Calculated properties

| compound | symmetry | measured | theory | remark | result |
|---|---|---|---|---|---|
| orthorhombic BaSrPdSi3 | #69 | - | DFT-r2SCAN | - | unscreened plasma energy of free electrons 2.61 eV; least unscreened plasma energy over polarisations 1.39 eV; lowest plasmon 12.01 eV; sunlight absorbed by an opaque piece 57 %; daylight through a 10 nm film 51 %; width of hyperbolic range 0.00 eV |
| orthorhombic BaIn5 | #65 | - | DFT-r2SCAN | - | states at the Fermi level 0.41 per eV per atom |
| monoclinic Ag2CO3 | #11 | band gap 2.36 eV (monoclinic, powder, UV-vis diffuse reflectance) | r²SCAN+SOC | - | r2SCAN gap with the coupling 0.81 eV |
| triclinic Mg2In2Bi | #2 | - | r²SCAN+rVV10 | - | unscreened plasma energy of free electrons 7.18 eV; least unscreened plasma energy over polarisations 6.69 eV; lowest plasmon 11.32 eV; plasmonic quality −ε1/ε2 at 633 nm 0.87; sunlight absorbed by an opaque piece 21 %; daylight through a 10 nm film 13 % |
| orthorhombic Y3Sc2In3 | #71 | - | DFT-r2SCAN | - | states at the Fermi level per eV per atom of its element (Y 4d) 1.20; states at the Fermi level per eV per atom of its element (Sc 3d) 0.85; states at the Fermi level per eV per atom of its element (In 5s) 0.009; states at the Fermi level per eV per atom of its element (In 5p) 0.29 |
| HfGa2-type TiAl2 | - | - | DFT-r2SCAN | - | states at the Fermi level per eV per atom of its element (Ti 3d) 0.70; states at the Fermi level per eV per atom of its element (Al 3p) 0.096 |
| tetragonal Hf4FeSi | #124 | - | DFT-r2SCAN | - | states at the Fermi level 0.56 per eV per atom |
| monoclinic Hg3PI3 | #6 | - | r²SCAN+rVV10 | - | mean Bader charge (Hg) 0.36 e; mean Bader charge (P) -0.11 e; mean Bader charge (I) -0.33 e |
| orthorhombic Ti2NbSi | #63 | - | DFT-r2SCAN | - | reflectance (450 nm) 51 %; reflectance (550 nm) 54 %; reflectance (633 nm) 56 %; reflectance (650 nm) 57 % |
| 4H-Ag | #194 | Ag (Fm-3m): longitudinal speed of sound 3.83 km/s, transverse speed of sound 1.59 km/s (polycrystal, 293 K), mean speed of sound 1.817 km/s (Debye average of CRC Handbook measured speeds), Debye temperature 220 K (approximate value) | DFT-r2SCAN | metallic, and in good metals electrons carry most of the heat | electronic thermal conductivity by Wiedemann Franz at 300 K 380 W/(m K); bulk over shear modulus 3.83; longitudinal sound speed 3.67 km/s; transverse sound speed 1.61 km/s; mean sound speed 1.82 km/s; Debye temperature 210 K; minimum lattice thermal conductivity 0.57 W/(m K) |
| full-Heusler Co2FeGe | - | - | DFT-r2SCAN | - | states at the Fermi level 0.15 per eV per atom |
| monoclinic Sr3Ti5O12 | #15 | - | DFT-HSE06 | - | sizes of the largest moments within atomic spheres (Ti) 0.70 μB |